Mg<sub>7</sub>Ga<sub>8</sub>GeSe<sub>12</sub>S<sub>8</sub> (space group P3m1, trigonal); HSE06+D3; calculated E<sub>gap</sub> with SO coupling: 0.89 eV; ρ: 4.34 g/cm^3; energy relative to competing phases: 26 meV/atom
ZnCoVO4 (space group Imma); r2SCAN+U; elastic shear modulus: 65 GPa; Young modulus: 173 GPa
Ra<sub>2</sub>P<sub>2</sub>S<sub>6</sub> (space group R-3m, rhombohedral); r2SCAN+rVV10; magnetization M: 0.00 Bohr magnetons per atom
Cs<sub>5</sub>RbPtTe<sub>2</sub>(001) (space group Pnma, orthorhombic); the study of adsorption in HSE06+D4 (starting from r2SCAN+rVV10's structures); energy change on hydrogen adsorption using the HSE06 hybrid functional with Grimme's D4 dispersion: -0.23 eV
CsRh<sub>8</sub>Si<sub>8</sub> (space group P4/m, tetragonal); r²SCAN; magnetization M: 0.00 Bohr magnetons per atom
Sr<sub>2</sub>CaAs<sub>4</sub> (space group Fdd2, orthorhombic); r2SCAN+rVV10; magnetization M: 0.00 Bohr magnetons per atom
ScCo<sub>2</sub>B<sub>2</sub>(116) (space group I4/mmm, tetragonal), no spin; r²SCAN; surface energy: 2.42 J/m²
CsCuMoTe<sub>4</sub> (space group I-4, tetragonal), temperature: 300; HSE; BTE-predicted c-direction phonon thermal conductivity κ<sub>ph</sub> at 300 K in HSE06: 1.01 W/mK
YScN<sub>2</sub> (space group R-3m, rhombohedral); HSE; volume per atom: 12.9 Å^3/atom
NiV<sub>2</sub>O<sub>6</sub> (nickel metavanadate) (space group C2/c, monoclinic); r2SCAN+U+rVV10; compression modulus: 55 GPa
KBa<sub>2</sub>VO<sub>5</sub>(111) (space group I4/mcm, tetragonal); r²SCAN (remark: perhaps lowered by a distortion); surface energy: 0.61 J/m²
SrCa<sub>2</sub>SiO<sub>5</sub> (space group I4/mcm, tetragonal); GGA-PBEsol; volume per atom: 12.5 Å^3/atom
Li<sub>4</sub>GaAl<sub>3</sub>O<sub>8</sub> (space group R-3m, rhombohedral); r²SCAN; compression modulus: 165 GPa
BaPd<sub>4</sub>Al<sub>2</sub>Si<sub>2</sub>(201) (space group P4/mmm, tetragonal); r²SCAN; surface energy: 1.05 J/m²
W<sub>4</sub>As<sub>3</sub>S<sub>8</sub> (space group P-3, trigonal); r²SCAN; ρ: 6.21 g/cm^3; energy relative to competing phases: 5 meV/atom; E<sub>coh</sub> per atom: 4.98 eV atom⁻¹
Hg<sub>4</sub>Zr<sub>11</sub>N<sub>10</sub> (space group P-3m1, trigonal); GGA-PBEsol; volume per atom: 13.7 Å^3/atom
ε-FeSi (space group P213); r²SCAN; elastic shear modulus: 135 GPa; Young modulus: 329 GPa; vs expt.: shear modulus 116.5 GPa (ultrasonic interferometry with synchrotron X-rays), Young's modulus 312 GPa (polycrystal, 273 K, flexural resonance)
TiV<sub>2</sub>MoO<sub>10</sub> (space group P2<sub>1</sub>, monoclinic), element: O, face: (1 0 0); r2SCAN+U; surface V_O formation energy: 2.06 eV
Ca<sub>3</sub>MnN<sub>3</sub> (space group Cmcm, orthorhombic), He<sub>i</sub>; r²SCAN; interstitial helium binding energy: -1.23 eV; change in cell volume induced by one extra helium atom: 4.2 Å^3; change in total cell magnetisation on addition of one helium atom: 0.00 Bohr magnetons
MnHf3Se7 (space group R-3); r2SCAN+rVV10, for its lowest face; surface energy: 0.13 J/m²; ionization potential of the surface: 5.93 eV
Ni<sub>2</sub>Sc<sub>2</sub>O<sub>7</sub> (space group Fd-3m, cubic); r²SCAN; volume per atom: 9.6 Å^3/atom
Nb<sub>12</sub>Al<sub>3</sub>C<sub>8</sub> (space group P6<sub>3</sub>/mcm, hexagonal); r²SCAN; compression modulus: 212 GPa
BaNd4Os5Si15 (space group I4), (130) surface; r²SCAN; surface energy: 1.39 J/m²
AlB12C6N10 (space group Pmm2); r²SCAN; compression modulus: 129 GPa